Simulation summary

1. La2Mn3ZnSn4 (space group P-4m2): SevenNet-l3i5 (machine-learned potential) (remark: not the ground state) volume per atom 24 A^3/atom
2. MgZrCoIn (space group P42/mmc): PET-OMat-S (machine-learned potential) volume per atom 18 A^3/atom
3. SrLi2SiTe4 (space group P-421m): r²SCAN volume per atom 32 A^3/atom
4. PtNi6Au (space group P4/mmm): EAM (force field) volume per atom 12 A^3/atom
5. Hf3ZrPd4Ge4 (space group Pm), +1% biaxial strain in the (001) plane: HSE volume per atom 17 A^3/atom
6. ScHfBi (space group P4/nmm): GGA-PBEsol volume per atom 23 A^3/atom
7. LuScRh2Te2 (space group P-4m2): SCAN0 volume per atom 21 A^3/atom
8. Nb2AlN (space group P63/mmc): PET-OMat-S (machine-learned potential) volume per atom 14 A^3/atom
9. AuCu I: GGA-PBEsol volume per atom 14 A^3/atom [experimental value: volume 14.39 Å³/atom (diffraction)]
10. Pb3SnSe4 (space group C2/m), at 2 GPa: MACE-MPA-0 (machine-learned potential) volume per atom 28 A^3/atom
11. BaScAuSe3 (space group P21/m): GGA-PBEsol volume per atom 25 A^3/atom
12. V2W2Mo3 (space group C2/m), (001) plane strained biaxially by -0.75%: r²SCAN volume per atom 15 A^3/atom
13. NiPt5Cu4 (space group P4/mmm): GGA-PBEsol volume per atom 13 A^3/atom
14. La2AgAs2O (space group C2/m), -0.8% [001] uniaxial strain: HSE volume per atom 22 A^3/atom
15. Al4ZrTi2O12 (space group R-3), -3% [11-20] uniaxial strain: r²SCAN volume per atom 10 A^3/atom
16. C6H14N4O6 (space group P21/c), (100) plane strained biaxially by +4.5%: rVV10 volume per atom 9 A^3/atom [experimental value: unstrained C6H14N4O6 (P21/c): volume 9.43 Å³/atom (297 K, diffraction)]
17. LiAgAlInS4 (space group I-4): r²SCAN volume per atom 22 A^3/atom
18. Li5NBr2 (space group Immm), (001) plane strained biaxially by -1.5%: GGA-PBEsol volume per atom 16 A^3/atom
19. La3CuTiSe7 (space group P63): GGA-PBEsol volume per atom 25 A^3/atom
20. CaLiGa3 (space group I-4m2): r²SCAN volume per atom 19 A^3/atom
21. In4Se5S3 (space group Cm), Cm order with 52% unlike pairs: r²SCAN+D3(BJ) volume per atom 25 A^3/atom
22. CdMg4S2Se3 (space group Imm2): r²SCAN0 volume per atom 25 A^3/atom
23. LiAgCrO4 (space group I-4), +3.6% uniaxial strain along [001]: WC volume per atom 14 A^3/atom
24. MgPb4S5 (space group R-3m), -1.5% [11-20] uniaxial strain: HSE volume per atom 25 A^3/atom
25. Cu5AgP (space group P4/mmm): LDA volume per atom 13 A^3/atom
26. C4Cl3CoO4Si (space group R3): r²SCAN+rVV10 volume per atom 18 A^3/atom
27. Sc2HfPd (space group P4/mmm): MS0 volume per atom 20 A^3/atom
28. CsAgCdTe2 (space group I-4m2): SevenNet-0 (machine-learned potential) volume per atom 36 A^3/atom
29. D019 WCo3 (space group P63/mmc), -0.8% biaxial strain in the (10-10) plane: GGA-PBEsol volume per atom 11 A^3/atom [experimental value: unstrained WCo3 (P63/mmc): volume 11.69 Å³/atom (diffraction)]
30. Zr6IrSe2 (space group P-62m): optPBE-vdW volume per atom 20 A^3/atom
31. FeCoMn (space group Pnma), -1% uniaxial strain along [010]: HSE12s volume per atom 10 A^3/atom
32. BiNbO4 (space group C2/c): LAK (remark: doubtful: this method may have relaxed the cell to another structure than the given one) volume per atom 14 A^3/atom [experimental value: BiNbO4 (P-1): volume 13.55 Å³/atom (diffraction)]